With HSE03, we obtain for a sheet of Mg₂SnBr₆ (biaxial strain ε_∥ = +0.8%) a calculated band gap of 3.5 eV.

With GLLB-SC, we obtain for GeSi₅C₆ (P3m1, #156) (uniaxially strained by +3% along [11-20]) a m_h* (harmonic average over directions) of 0.581 m_e.

With PBE+D3(BJ), we obtain for W₄As₃Te₂I₃ (Pm, #6) (constrained to the W₄As₃Te₂Br₃ lattice) a density of electronic states g(E) within roughly 0.4 eV on either side of the Fermi level of 0.495 states/eV per atom.

Calculations on GaAlSb₂ (C2/m, #12) (-1% biaxial strain parallel to (001)) with DFT (r2SCAN) yield a largest Sb–ligand distance in the first coordination shell of 3.341 angstrom and a (001) out-of-plane strain of 0.996 %.

With PBE+D3(BJ), we obtain for InB₇P₈ (Imm2, #44) a calculated band gap of 0.0 eV.

With DFT (r2SCAN), we obtain for IrPt₃Si₄ (Pm, #6) (-2.4% biaxial strain parallel to (010)) a density of electronic states g(E) within roughly 0.2 eV on either side of the Fermi level of 0.199 states/eV per atom, an E_strained − E_unstrained of 15.69 meV/atom and a mean in-plane stress (negative in compression) of -7.492 GPa.

Calculations on Ta₂Fe₃Ga (P6₃/mmc, #194) with WC yield a density of electronic states g(E) within roughly 0.4 eV on either side of the Fermi level of 0.855 states/eV per atom, a spin polarization ratio near the Fermi energy of 12.97 % and a highest spin magnetic moment among all atomic sites of 1.574 μ_B.

With DFT (r2SCAN), we obtain for cubic PbTiO₃ a V/N of 12 A^3/atom. When PbTiO3 (P4mm) is measured, the volume is 12.63 Å³/atom (diffraction).

With DFT (PBE), we obtain for In2GaAlO6 (P-6m2) a calculated lowest direct bandgap of 1.965 eV.

Calculations on Ti₃Mo₃C₂N₄ (P-3m1, #164) with DFT (r2SCAN) yield an a-axis lattice constant of 2.937 angstrom, a unit-cell parameter c of 16.31 angstrom, a theoretical density of 6.968 g/cm³ and a mean nearest-neighbour distance of 2.161 angstrom.

Calculations on Sn2Ge3SiN8 (Cm) (+1% biaxial strain in the (001) plane) with PET-OMAD-S (machine-learned potential) yield a lowest optical phonon frequency at Γ (imaginary shown as negative) of 123.0 cm-1.

With SevenNet-l3i5 (machine-learned potential), we obtain for PdNi₇Ge₇Si (Pm, #6) (-1.6% biaxial strain parallel to (001)) a V/N of 14 A^3/atom.

Calculations on Cs₂CuF₆ (Fm-3m, #225) (-4.5% biaxial strain parallel to (001)) with DFT (PBEsol) yield a net magnetic moment μ of 0.1 μB/atom.

Calculations on ZrTi₂NbSi₈ (Pm, #6) (uniaxially strained by +2% along [100]) with DFT (PBE) yield a density of electronic states g(E) within roughly 0.4 eV on either side of the Fermi level of 0.372 states/eV per atom, an E_strained − E_unstrained of 3.521 meV/atom and a uniaxial stress (tension positive) of 3.701 GPa.

Calculations on In₄GaPSb₄ (Cm, #8) (+1% biaxial strain parallel to (010)) with DFT (r2SCAN) yield an E_strained − E_unstrained of 1.687 meV/atom and a mean in-plane stress (negative in compression) of 0.898 GPa.

With DFT (PBE), we obtain for Hg₂SSe (P3m1, #156) (-0.75% biaxial strain parallel to (0001)) a lowest optical phonon frequency at Γ (imaginary shown as negative) of 22.33 cm-1.